| crystal | symmetry | case | method | result | expt. |
|---|---|---|---|---|---|
| ordered TaW0.5Mo1.5C3 | Cm, monoclinic | - | GGA-PBE | density of states within about 0.4 eV of the Fermi level 0.466 states/eV per atom | - |
| MoReS2Te2 | Imm2 | +1.2% biaxial strain in the (001) plane | r2SCAN+rVV10 | density of states within about 0.4 eV of the Fermi level 0.422 states/eV per atom | - |
| β1-NiZn | - | +2% biaxial strain in the (001) plane | GGA-PBE | density of states within about 0.2 eV of the Fermi level 0.341 states/eV per atom; mean Fermi velocity 6.646 10⁵ m/s; energy relative to the unstrained cell 1.967 meV/atom; mean in-plane stress, positive in tension 1.361 GPa | - |
| ordered Hf0.5Zr0.5Se2 | Pc, monoclinic | - | HSE06@PBE | computed band gap 1.6 eV | - |
| ZrWMo4N6 | P3m1, trigonal | - | r2SCAN meta-GGA | volume 10 Å³ per atom | - |
| InPO4 (indium orthophosphate) | Pnma, orthorhombic | - | DFT-LDA | volume 12 Å³ per atom | InPO4 (Cmcm): volume = 11.75 Å³/atom (diffraction) |
| HfZrN2 | P4/mmm | -2% biaxial strain in the (001) plane | WC | density of states within about 0.2 eV of the Fermi level 0.298 states/eV per atom; mean Fermi velocity 10.28 10⁵ m/s | - |
| w-boron nitride | P63mc, hexagonal | - | GGA-PBE | computed band gap 5.2 eV | BN (phase not stated): band gap = 6.4 eV (300 K, indirect) |